formula; symmetry; system; functional; remark; result; expt.
Pt3Zn3AlPb; Amm2; -; LDA; -; density of states within about 0.2 eV of the Fermi energy 0.290 states/eV per atom; -
monoclinic Br3OSb; C2/m; -; HSE06; -; theoretical Eg 0.76 eV; -
tetragonal indium yttrium aluminum nitride InYAl2N4; P-42m; -; rev-vdW-DF2; without LO-TO splitting; maximum zone-center phonon frequency (no LO-TO splitting) 652 cm-1; -
trigonal hafnium tantalum molybdenum carbide HfTaMoC3; P-3m1; -; r2SCAN; -; density of states within about 0.4 eV of the Fermi energy 0.336 states/eV per atom; -
Li2PdIn; F-43m; -1% uniaxial strain along [111]; RPBE; -; theoretical Eg 0.00 eV; -
tetragonal Hf2N (dihafnium nitride); P4_2/mnm; -; rSCAN; doubtful: it includes the strain energy of another functional's geometry; ΔEf -1.43 eV/atom; -
hexagonal ordered W0.5Mo0.5SSe; P-6m2; +3% biaxial strain in the (0001) plane; PBE; doubtful: the gap is so narrow that the bands may be crossed or inverted; theoretical Eg 0.05 eV; W0.5Mo0.5SSe (alloy, P63/mmc): optical gap = 1.74 eV (nanostructure, UV-Vis absorbance)
brannerite-type zinc metavanadate; -; -2.4% biaxial strain in the (001) plane; PBEsol; -; "elastic strain energy 7.371 meV atom⁻¹; avg. in-plane stress (+ = tension) -4.242 GPa"; -
orthorhombic ordered Al0.875Ga0.125P0.5As0.5; Pmm2; -; PBE; -; electron band mass 0.31 m_0; -
TiMoH; Cm; -; PBE; -; "density of states within about 0.2 eV of the Fermi energy 0.728 states/eV per atom; Fermi-surface average of vF 3.573 10⁵ m/s"; -
orthorhombic zirconium tungsten silicide ZrW3Si4; Cmc2_1; -; r2SCAN; -; density of states within about 0.4 eV of the Fermi energy 0.518 states/eV per atom; -
hexagonal SiSe2 (silicon diselenide); P6_3/mmc; -; rev-vdW-DF2; -; ΔEf 0.04 eV/atom; SiSe2 (phase not stated): formation enthalpy = -177.6 kJ/mol (single crystal, 298.15 K, fluorine combustion calorimetry)
hexagonal SSeW; P-6m2; -; GFN1-xTB (tight binding); doubtful: it relaxed to a cell whose proportions differ from the given one's by over 8%; V/N 17.9 Å3/atom; -
BaHgO2; R-3m; -; PBE+D3(BJ); -; V/N 24.7 Å3/atom; BaHgO2 (P6322): volume = 20.59 Å³/atom (diffraction)
CoGeVO4; Pnma; -; r2SCAN; -; highest spin moment of any atom 2.630 Bohr magnetons; -
Ba2ZrTiO6; Fm-3m; -1% uniaxial strain along [110]; LDA; doubtful; hole effective mass (harmonic mean over directions) 1.159 m_0; -